{"compound": "AlCoB₂O₆", "space_group": "C2/c", "method": "r²SCAN+U", "average volume per atom [Å^3/atom]": 7.5}
{"compound": "Ti2MoZn", "space_group": "P4/mmm", "method": "r2SCAN", "average volume per atom [Å^3/atom]": 15.7}
{"compound": "Ni₂CsP₂", "space_group": "C2/m", "method": "r2SCAN", "average volume per atom [Å^3/atom]": 21.2}
{"compound": "AsTe₂", "space_group": "P3̄m1", "method": "r²SCAN+rVV10", "average volume per atom [Å^3/atom]": 29.0}
{"compound": "Y2GaSiI2", "space_group": "P3m1", "method": "r2SCAN", "average volume per atom [Å^3/atom]": 28.9}
{"compound": "MgAl2Si2", "space_group": "P-3m1", "method": "r2SCAN", "average volume per atom [Å^3/atom]": 19.0}
{"compound": "2H-AlCuO₂", "space_group": "P6₃/mmc", "method": "r2SCAN", "average volume per atom [Å^3/atom]": 9.9, "observed": "volume 9.99 Å³/atom (diffraction)"}
{"compound": "GaIrMo", "space_group": "F4̄3m", "method": "r²SCAN+rVV10", "average volume per atom [Å^3/atom]": 16.9}
{"compound": "SnZn₂Sb₂I₂", "space_group": "P4̄m2", "method": "r²SCAN+rVV10", "average volume per atom [Å^3/atom]": 33.6}
{"compound": "W₁₁ReAlSi₂₃Bi₄", "space_group": "I4/mmm", "method": "r2SCAN", "average volume per atom [Å^3/atom]": 15.5}
{"compound": "Ag₃Y", "space_group": "Pmmn", "method": "r2SCAN", "average volume per atom [Å^3/atom]": 20.1}
{"compound": "Ti5O9(SO4)", "space_group": "P-1", "method": "HSE06", "average volume per atom [Å^3/atom]": 11.6}
{"compound": "L21 InPt₂Sc", "method": "r2SCAN", "average volume per atom [Å^3/atom]": 17.5}
{"compound": "Dy₃La₂Ge₄", "space_group": "P2₁/c", "method": "r2SCAN", "average volume per atom [Å^3/atom]": 25.8}
{"compound": "Cr₃GaMn₂Se₈", "space_group": "R3̄m", "method": "r2SCAN", "average volume per atom [Å^3/atom]": 21.8}
{"compound": "μ-Fe₇Ta₆", "method": "r2SCAN", "average volume per atom [Å^3/atom]": 14.3}